DFT results

At the DFT (PBEsol) level, H4Pb2CuO4Cl2 in P4mm (+1% biaxial strain in the (001) plane) shows a volume per atom of 14.4 Å3/atom. In the lab, unstrained H4Pb2CuO4Cl2 (P4mm) shows a volume of 14.63 Å³/atom (diffraction).

At the MACE-MPA-0 (machine-learned potential) level, rocksalt GaAs in Fm-3m, no. 225 shows a volume per atom of 19.0 Å3/atom. Experimentally, GaAs (F-43m) has a volume of 22.59 Å³/atom (diffraction).